1. RuSe2 (Pnnm, orthorhombic), -1.6% [010] uniaxial strain: PBE calculated minimum direct band gap 1.192 eV
2. Pb3S2Se (I4/mmm, tetragonal): HSE06@PBE calculated minimum direct band gap 0.729 eV
3. YAl2N3 (P3m1): GW (G0W0@PBE) calculated minimum direct band gap 3.624 eV
4. ordered Ga0.5Al0.5BN2 (Cm, monoclinic), -1.5% [001] uniaxial strain: PBE0@PBE calculated minimum direct band gap 6.151 eV
5. CaH4Rb2 (I4/mmm, tetragonal), biaxially strained by -2% in the (110) plane: HSE06@PBE calculated minimum direct band gap 4.471 eV
6. GaInO3 (Pnma, orthorhombic): HSE06 calculated minimum direct band gap 3.410 eV [experiment: GaInO3 (β-Ga2O3 type, C2/m): band gap = 3.3 eV (approximate)]
7. BiO4V (P4/nbm, tetragonal), biaxially strained by +1% in the (001) plane: HSE06 calculated minimum direct band gap 2.398 eV
8. ordered W0.5Mo0.5Te2 (P-6m2, hexagonal), +1.6% (0001) biaxial strain, out-of-plane dimension fixed: HSE06@PBE calculated minimum direct band gap 1.309 eV
9. As2Ga6PSb3 (Pm, monoclinic), +1.5% [001] uniaxial strain: HSE06 (remark: doubtful: the step to a band edge, which was taken from another method's bands, may not hold here) calculated minimum direct band gap 0.419 eV
10. HfSnO4 (Cmmm), +2.4% uniaxial strain along [001], other dimensions held: GW (G0W0@PBE) calculated minimum direct band gap 3.687 eV
11. HfO6SiSn (P2, monoclinic): HSE06@PBE calculated minimum direct band gap 5.442 eV
12. ordered Sc0.5In0.5N (Pmn2_1, orthorhombic), +2.4% uniaxial deformation along [001], cell otherwise fixed: B3PW91 calculated minimum direct band gap 2.764 eV
13. I6PbSn (R3, rhombohedral): rev-vdW-DF2 calculated minimum direct band gap 0.645 eV
14. KAgCl2 (P-3m1), on the lattice of RbAgCl2: PBE calculated minimum direct band gap 2.612 eV
15. ordered MgS0.25Se0.75 (Pm, monoclinic), -1.2% [001] uniaxial strain: vdW-DF-cx calculated minimum direct band gap 2.867 eV
16. Au4O3S3 (C2, monoclinic), biaxially strained by +3% in the (001) plane: HSE06@PBE calculated minimum direct band gap 1.446 eV
17. AsBa2BiCd2F2 (P4mm, tetragonal), biaxially strained by -0.5% in the (001) plane: r2SCAN calculated minimum direct band gap 0.832 eV
18. InGaS2 (P-6m2), +3% uniaxial strain along [0001], other dimensions held: PBE+D3(BJ) calculated minimum direct band gap 1.206 eV
19. ordered W0.5Mo0.5S2, ultrathin sheet, uniaxially strained by -1.5% along a shortest lattice vector: HSE06 calculated minimum direct band gap 2.301 eV
20. hexagonal La2O3 (P-3m1), +3% biaxial strain in the (0001) plane, other dimensions held: PBE+SOC calculated minimum direct band gap 3.922 eV [experiment: La2O3 (C-form, Ia-3): optical gap = 5.6 eV (film, onset of strong absorption, UV absorption edge)]
21. ZrSnS4, sheet, +0.8% uniaxial strain in its plane, at right angles to a shortest lattice vector: HSE06@PBE calculated minimum direct band gap 1.821 eV
22. WS2 (P63/mmc), +2.4% biaxial strain in the (0001) plane: GFN1-xTB (tight binding) calculated minimum direct band gap 1.775 eV [experiment: unstrained WS2 (P63/mmc): smallest direct gap = 1.97 eV (spectroscopic ellipsometry)]
23. ordered Hf0.5Zr0.5O2 (Pc, monoclinic), biaxially strained by +0.75% in the (100) plane: vdW-DF calculated minimum direct band gap 3.856 eV
24. SnC (P63mc), +3% biaxial strain in the (0001) plane: GW (G0W0@PBE) calculated minimum direct band gap 0.833 eV